Simulation summary

NbAs (I4_1md, tetragonal), -2.25% uniaxial strain along [110], other dimensions held by DFT (r2SCAN) => E(ε) − E(0) 11.50 meV per atom, uniaxial stress (tension positive) -9.571 GPa
Cd3PtGa3Ge2 (P-62m, hexagonal), at 6 GPa by LAK => cell volume per atom 18.7 Å^3/atom
PdNi5B2 (Immm, orthorhombic) by MACE-MPA-0 (machine-learned potential) => frequency of the lowest Γ-point optical mode (negative values denote imaginary frequencies) 115.5 cm⁻¹
CuSnO2 (C2/m, monoclinic), -3% biaxial strain in the (010) plane by r2SCAN+D3(BJ) => largest O–ligand distance in the first coordination shell 1.925 Å, strain perpendicular to the (010) plane 0.727 %
Mg3HgS4 (P-43m) by PET-OMAD-S (machine-learned potential) (remark: without LO-TO splitting) => ω_max(Γ) 342 cm⁻¹
In2Al5As6Sb (R3m), +0.75% uniaxial strain along [1-100] by hybrid DFT (HSE06) => calculated E_g (direct) 0.343 eV
Ta2IrNi8 (C2/m), +1.5% biaxial strain in the (001) plane, other dimensions held by DFT (r2SCAN) => N(E) within ~0.4 eV of E_F 1.012 states/eV per atom, E(ε) − E(0) 9.233 meV per atom, half-trace of the in-plane stress tensor (compression negative) 7.820 GPa
Cd3Zn4Te7 (Cm, monoclinic) by BEEF-vdW => electron effective mass 0.07 mₑ
SiTe2 (Pa-3, cubic) by TPSS (remark: doubtful: it includes the strain energy of another functional's geometry) => ΔE_f 0.20 eV atom⁻¹
Ir2SbAsS2 (P2_1, monoclinic), +2.25% shear strain between [100] and [010] by HLE17 => calculated band gap E_g 1.07 eV
C7H8N2O2 (Cc) by rVV10 => ΔE_f -0.20 eV atom⁻¹
SeF6 (Im-3m, cubic), at 6 GPa by vdW-DF (remark: without LO-TO splitting) => ω_max(Γ) 658 cm⁻¹
orthorhombic FeB4, +2% uniaxial strain along [010] by DFT (PBEsol) => cell volume per atom 7.1 Å^3/atom; vs expt.: unstrained FeB4 (Pnnm): volume 7.28 Å³/atom (diffraction)
Rh8Cu (I4/mmm), on the lattice of Co8Cu by DFT (r2SCAN) => N(E) within ~0.2 eV of E_F 1.085 states/eV per atom
AgTiSnS4 (Imma), -2% uniaxial strain along [001] by DFT (PBEsol) => cell volume per atom 20.6 Å^3/atom
CaIr2Pb7 (I4/mmm, tetragonal), on the lattice of CaIr2In7 by PET-OMat-S (machine-learned potential) => C44 23.43 GPa, Poisson's ratio from the Hill-averaged bulk and shear moduli 0.402, polycrystalline longitudinal sound velocity 3.280 km/s, speed of sound (shear waves, polycrystal) 1.328 km/s, Debye temperature derived from elastic moduli 156.2 K
orthorhombic Bi2S3 by r2SCAN+D3(BJ) => largest Bi–ligand distance in the first coordination shell 3.407 Å
WMoRuCo5 (P1, triclinic) by HISS (remark: doubtful: it includes the strain energy of another functional's geometry) => energy per atom referenced to the Amm2 atomic arrangement -2.230 meV per atom
PbCdTe2 (R3m) by DFT (r2SCAN) => electron effective mass 0.43 mₑ
Mn3Sn (P6_3/mmc, hexagonal), +3.6% shear strain between [0001] and [1-100] by hybrid DFT (HSE06) => calculated band gap E_g 0.00 eV
LaMn2GeSi (I4mm, tetragonal) by PET-OMat-S (machine-learned potential) => ΔE_f -0.53 eV atom⁻¹
CdTiBr6 (R-3) by PET-OMAD-S (machine-learned potential) => bulk modulus K 25 GPa
Ga3Al3N5P (Pmm2, orthorhombic), -0.5% uniaxial strain along [010] by PET-OMat-S (machine-learned potential) => cell volume per atom 12.4 Å^3/atom
WNi3 (P6_3/mmc, hexagonal), +1.2% biaxial strain in the (11-20) plane by DFT (r2SCAN) => cell volume per atom 11.8 Å^3/atom
Ta4ReTe10 (Cm) by MACE-MPA-0 (machine-learned potential) (remark: doubtful: it includes the strain energy of another functional's geometry) => ΔE_f -0.27 eV atom⁻¹
Pb2BiTaO6 (Pmm2, orthorhombic) by SCAN+rVV10 => electron effective mass 0.55 mₑ
InBr (Pm-3m, cubic) by MS0 => calculated band gap E_g 1.39 eV; vs expt.: InBr (Cmcm): band gap 2.13 eV (single crystal, 2 K, wavelength-modulated absorption)
KIrO2 (P-3m1, trigonal) by GAM => C13 30.28 GPa, C33 211.9 GPa, C44 20.10 GPa, Poisson's ratio from the Hill-averaged bulk and shear moduli 0.299, polycrystalline longitudinal sound velocity 4.607 km/s, speed of sound (shear waves, polycrystal) 2.465 km/s
Ag3LaGa2O6 (C2/m, monoclinic), -1% uniaxial strain along [100] by hybrid DFT (HSE06) => largest Ag–ligand distance in the first coordination shell 2.079 Å, average lateral strain 0.257 %
PuSe2 (P4/nmm, tetragonal), +0.5% biaxial strain in the (001) plane by DFT (LDA) => N(E) within ~0.2 eV of E_F 2.284 states/eV per atom, electron spin polarization in an energy window around E_F 93.07 %, maximum atom-resolved spin moment 4.831 μB
Co2PtNi2Al5 (Amm2, orthorhombic) by DFT (PBEsol) => ΔE_f -0.69 eV atom⁻¹
Co2C (Pnnm), +0.8% uniaxial strain along [001] by DFT (r2SCAN) => cell volume per atom 8.9 Å^3/atom; vs expt.: unstrained Co2C (Pnnm): volume 9.38 Å³/atom (diffraction)